How well do first-principles methods describe C3H18ClLaNO13P3 (Cc)?

### Volume
| source | value | notes |
|---|---|---|
| r2SCAN+rVV10 | 9.48 Å³/atom | calculated |
| measured | 9.81 Å³/atom | 150 K, diffraction |